Simulation summary

r2SCAN+rVV10 run on L21 AlFeCo₂, tin-for-iron substitution, 1 in 8 finished: DOS within ~0.4 eV of E_F = 0.366 states/eV per atom, spin polarisation near the Fermi level = 8.31 %, net spin magnetic moment per cell = 36.15 Bohr magnetons, largest on-site spin moment = 2.971 Bohr magnetons
vdW-DF2 run on ordered LaRuGe₀.₅Si₀.₅ (space group P4mm, no. 99), lead-for-silicon substitution, 1 in 4 finished: DOS within ~0.4 eV of E_F = 0.720 states/eV per atom
PBEsol run on Ba2Ga6SiGe (space group Amm2) finished: DOS within ~0.4 eV of E_F = 0.271 states/eV per atom
r2SCAN run on TaW4N5 (space group P-6m2), neutral Ta vacancy, 40-atom cell finished: DOS within ~0.4 eV of E_F = 0.407 states/eV per atom
r2SCAN run on TaNbAgS4, sheet finished: DOS within ~0.4 eV of E_F = 0.404 states/eV per atom
r2SCAN-L run on alpha-Ti₃C₂Si finished: DOS within ~0.4 eV of E_F = 0.321 states/eV per atom
PBEsol run on InZnPd₄Sc₂ (space group R3̄m, no. 166) finished: DOS within ~0.4 eV of E_F = 0.537 states/eV per atom
LDA run on Al₃VZr₂ (space group R3̄m, no. 166), neutral vacant aluminum site, 24-atom cell finished: DOS within ~0.4 eV of E_F = 0.928 states/eV per atom
PBEsol run on rock-salt NpTe, bromine-for-tellurium substitution, 1 in 16 finished: DOS within ~0.4 eV of E_F = 3.377 states/eV per atom, spin polarisation near the Fermi level = 86.02 %, net spin magnetic moment per cell = 71.3 Bohr magnetons, largest on-site spin moment = 3.879 Bohr magnetons
HSE12s run on WTa₃Ca₃N₈ (space group R3̄m, no. 166), chlorine-for-nitrogen substitution (6-fold site), 1 in 16 (remark: doubtful: the average over energy may be far from the value at the Fermi level itself, and can even change the other way) finished: DOS within ~0.4 eV of E_F = 0.318 states/eV per atom
AM05 run on Ti3AlO (space group Cmcm), neutral Al-on-Ti antisite (15-fold site), 30-atom cell finished: DOS within ~0.4 eV of E_F = 0.619 states/eV per atom
PBEsol run on Co₃ZrB₂ (space group R3̄m, no. 166), vanadium-for-zirconium substitution (site 1 of 2), 1 in 6 finished: DOS within ~0.4 eV of E_F = 0.562 states/eV per atom, spin polarisation near the Fermi level = -1.35 %, net spin magnetic moment per cell = 0.779 Bohr magnetons, largest on-site spin moment = 0.771 Bohr magnetons
HSEsol run on Pd₆FeW (space group P4/mmm, no. 123), copper-for-iron substitution, 1 in 4 (remark: doubtful: the cells may be in different spin or electronic states, so their differences needn't come from the stated change) finished: DOS within ~0.4 eV of E_F = 0.282 states/eV per atom, spin polarisation near the Fermi level = 7.82 %
HSE06 run on Ta3MoSi2 (space group Fmm2) finished: DOS within ~0.4 eV of E_F = 0.525 states/eV per atom
r2SCAN run on Cu₂CaSb₂O₄Se₂ (space group C2/m, no. 12), bismuth-for-antimony substitution, 1 in 8 finished: DOS within ~0.4 eV of E_F = 0.349 states/eV per atom
HISS run on Al₃MnZr₃Si₂ (space group P6̄2m, no. 189), neutral zirconium antisite on the silicon site, 27-atom cell finished: DOS within ~0.4 eV of E_F = 0.291 states/eV per atom
r2SCAN run on InAuPtY (space group F4̄3m, no. 216), nickel-for-gold substitution, 1 in 8 finished: DOS within ~0.4 eV of E_F = 0.452 states/eV per atom
HSE06 run on GaAgMgBa (space group R3m, no. 160), neutral barium interstitial, 32-atom cell finished: DOS within ~0.4 eV of E_F = 0.493 states/eV per atom
HSE06 run on BiSnAu (space group P3m1, no. 156) finished: DOS within ~0.4 eV of E_F = 0.433 states/eV per atom
LDA run on Al₂Zr₂Si₂C₅ (space group R3̄m, no. 166), gallium-for-aluminum substitution, 25% Ga finished: DOS within ~0.4 eV of E_F = 0.131 states/eV per atom
HSE06 run on D019 Fe₃Ge finished: DOS within ~0.4 eV of E_F = 0.337 states/eV per atom, spin polarisation near the Fermi level = -33.62 %, largest on-site spin moment = 3.105 Bohr magnetons; vs experimental value: ordered moment = 2 μB (hexagonal kagome, Mn3Sn type, for Fe)
PBEsol run on ZnAg₃Sr₂ (space group Fmmm, no. 69) finished: DOS within ~0.4 eV of E_F = 0.508 states/eV per atom
r2SCAN run on In₉Ir₂Ba (space group P6/mmm, no. 191), iron-for-iridium substitution, 1 in 4 finished: DOS within ~0.4 eV of E_F = 0.243 states/eV per atom
BLYP run on anti-ThCr2Si2-type BiLa₂O₂, scandium-for-lanthanum substitution, 1 in 10 finished: DOS within ~0.4 eV of E_F = 0.181 states/eV per atom